DFT-PBE run on orthorhombic HfMnSi (Pnma, no. 62) finished: calculated band gap = 0.00 eV
PET-MAD-S 1.6 (machine-learned potential) run on rhombohedral Ge₂Si₃Sn₅ (R3m, no. 160), under uniaxial strain of +3% in the [0001] direction, other dimensions fixed finished: energy relative to the unstrained cell = 8.072 meV/atom, uniaxial stress, positive in tension = 2.955 GPa
DFT-PBE run on tetragonal KLaO₆Zr₂ (P4/mmm, no. 123) (remark: without LO-TO splitting) finished: top optical phonon = 733 cm-1
DFT (r2SCAN) run on orthorhombic Co₂RuSi₈Ti (Pmmm, no. 47) finished: density = 4.936 g/cm³, mean distance to the nearest neighbour = 2.348 Å, lattice constant a = 3.797 Å, lattice constant b = 6.571 Å, lattice constant c = 6.626 Å, mean distance from the Ti site to its 8 nearest neighbours = 2.643 Å
DFT-PBE run on cubic Ba₂CoO₆W (Fm-3m, no. 225) finished: density of states within about 0.2 eV of the Fermi level = 0.471 states/eV per atom, spin polarisation near the Fermi level = -100 %, largest spin moment on one atom = 2.685 μB; vs measured: ordered moment 2 μB (cubic double perovskite, rock-salt ordered, powder, for Co, 2 K, neutron diffraction)
DFT-PBEsol run on trigonal N₆Nb₂Ti₃Zr (P3m1, no. 156), at 12 GPa finished: density of states within about 0.4 eV of the Fermi level = 0.411 states/eV per atom
DFT-PBE run on InGaAlP3 (P3m1), started as P3m1 (form 1) finished: lattice constant a = 3.997 Å, lattice constant c = 39.28 Å, density = 3.722 g/cm³, mean distance to the nearest neighbour = 2.414 Å, shortest distance from Ga to another atom = 2.384 Å
DFT (r2SCAN) run on Hf₃Se₈Zr, sheet, biaxially strained in plane by +0.75% finished: electron affinity = 4.98 eV
PET-OMat-S (machine-learned potential) run on B2 TiRu (Pm-3m) (remark: without LO-TO splitting) finished: top optical phonon = 214 cm-1
SevenNet-l3i5 (machine-learned potential) run on trigonal C₂GeSi₂Sn (P3m1, no. 156) finished: elastic constant C44 = 20.63 GPa
PBE0 run on hexagonal BaLa₃P₃S (P-6m2, no. 187), using the BaLa₃As₃S cell parameters finished: calculated smallest direct gap = 2.510 eV
DFT-PBE run on CaBe2Ge2-type As₂Pt₂Sr, uniaxial [100] strain of +1.5% finished: volume = 20.6 Å³/atom
DFT (r2SCAN) run on orthorhombic O₄TiV (Cmmm, no. 65), uniaxial [001] strain of +1% finished: net moment = 0.17 μB/atom
DFT-PBEsol run on trigonal OTi₃ (P312, no. 149), under biaxial strain of +1% in the (0001) plane finished: lattice constant a = 5.148 Å, lattice constant c = 14.01 Å, density = 4.943 g/cm³, mean distance to the nearest neighbour = 2.094 Å, shortest distance from Ti to its first shell of neighbours = 2.093 Å, longest distance from Ti to its first shell of neighbours = 2.099 Å; vs measured: unstrained OTi3 (P312): a = 5.142, c = 14.308 Å (cell quoted from ICSD entry 36055)
DFT-PBEsol run on TaNb3N4 (P-6m2) finished: volume = 10.6 Å³/atom
SevenNet-l3i5 (machine-learned potential) run on rhombohedral antimony arsenide (R3m, no. 160), [11-20], [0001] shear strain component = +1.5% finished: energy relative to the unstrained cell = 0.385 meV/atom, shear stress = 0.305 GPa
DFT-PBEsol run on HO₃PSn, sheet, uniaxially strained in-plane by +0.75%, normal to a shortest lattice vector (remark: doubtful) finished: mean electron mass = 2.55 m_e
PBE+D3(BJ) run on cubic Mg₃O₄Zn (Pm-3m, no. 221) finished: volume = 9.6 Å³/atom
mBJ run on beta-lithium gallate finished: calculated smallest direct gap = 5.325 eV; vs measured: band gap 5.6 eV (orthorhombic)
HSE06@PBE run on MgZnTe2 (P3m1), -1.2% biaxial strain in the (0001) plane finished: calculated band gap = 2.33 eV
DFT (LDA) run on cubic HfSe₈Zr₃ (P-43m, no. 215) (remark: doubtful) finished: hole mass (harmonic mean over directions) = 0.308 m_e
DFT-PBE run on full-Heusler NbFe2Al (Fm-3m), -0.75% biaxial strain in the (001) plane finished: calculated smallest direct gap = 0.217 eV
DFT-PBEsol run on monoclinic Co₂RhRu (Cm, no. 8) finished: net moment = 0.77 μB/atom
LDA (VWN) run on B2 MgPd finished: density of states within about 0.2 eV of the Fermi level = 0.460 states/eV per atom, mean Fermi velocity = 7.906 10⁵ m/s
DFT (r2SCAN) run on HfZr2TiN4 (C2/m) finished: density of states within about 0.2 eV of the Fermi level = 0.365 states/eV per atom
SCAN run on CsRbTeI6 (F-43m) (remark: doubtful) finished: hole mass (harmonic mean over directions) = 0.781 m_e
HSE06@PBE run on SnBiSbSe4, sheet finished: calculated band gap = 0.79 eV
SevenNet-0 (machine-learned potential) run on monoclinic Si₈Sr₅Zr₃ (C2, no. 5) finished: shear modulus (Hill average) = 28.05 GPa, Young's modulus (Hill average) = 71.83 GPa
GFN1-xTB (tight binding) run on hexagonal SiSn (P6₃mc, no. 186) finished: shear modulus (Hill average) = 22.25 GPa, Young's modulus (Hill average) = 59.76 GPa, energy relative to the Pmm2 structure = 135.8 meV/atom, Poisson's ratio (Hill average) = 0.343, Vickers hardness (empirical estimate) = 3.360 GPa, longitudinal speed of sound in a polycrystal = 4.581 km/s
DFT-PBEsol run on rock salt germanium selenide (Fm-3m, no. 225) finished: shear modulus (Hill average) = 50.42 GPa, Young's modulus (Hill average) = 121.1 GPa, elastic constant C11 = 190.5 GPa, elastic constant C12 = 6.02 GPa, elastic constant C44 = 32.84 GPa, Poisson's ratio (Hill average) = 0.201
DFT (LDA) run on trigonal NbS₄Sn (P3m1, no. 156) finished: density of states within about 0.2 eV of the Fermi level = 0.390 states/eV per atom
PET-MAD-S 1.6+D3(BJ) (machine-learned potential) run on trigonal HfS₇SeSn₃ (P3m1, no. 156) finished: elastic constant C44 = 8.46 GPa, Poisson's ratio (Hill average) = 0.258